First-principles data

Compound & Symmetry & System & Method & Remark & Result & experiment \\
\hline
Co3Ga2Al & P4/mmm & - & PBEsol+SOC & - & N(E) within ~0.2 eV of EF 0.630 states/eV per atom & - \\
ZnSiPSb & Cc, #9 & -0.75% biaxial strain in the (001) plane & r2SCAN & - & lattice parameter a 8.035 angstrom; unit-cell parameter b 8.040 angstrom; unit-cell parameter c 6.814 angstrom; mass density 4.524 g/cm^3; mean distance to the closest neighbouring atom 2.367 angstrom; distance from silicon to the closest atom in its first coordination shell 2.276 angstrom & - \\
GaAl2NP2 & Imm2 & at 1.5 GPa & PBEsol+D3(BJ) & - & mean atomic volume 16.3 Å³/atom & - \\
BaSe3 & Aea2, #41 & - & PBEsol+D3(BJ) & - & formation energy from the elements -1.06 eV/atom & - \\
B2 IrAl & - & +2.25% biaxial strain in the (110) plane, other dimensions held & HSE06 & - & calculated band gap 0.00 eV & - \\
KIF2 & P6_3/mmc, #194 & +3% biaxial strain in the (10-10) plane, other dimensions held & PET-MAD-S 1.6 (machine-learned potential) & - & total energy per atom referenced to zero strain 6.053 meV/atom; mean biaxial stress (tension positive) 1.157 GPa & - \\
SrCaMgSe3 & C2/c, #15 & - & PBEsol & without LO-TO splitting & highest optical phonon frequency at Γ 248 cm⁻¹ & - \\
ordered Cd0.25Mg0.75Te & R3m, #160 & - & AM05 & - & calculated Eg (direct) 1.637 eV & Cd0.25Mg0.75Te (alloy, F-43m): band gap 2.8 eV (film) \\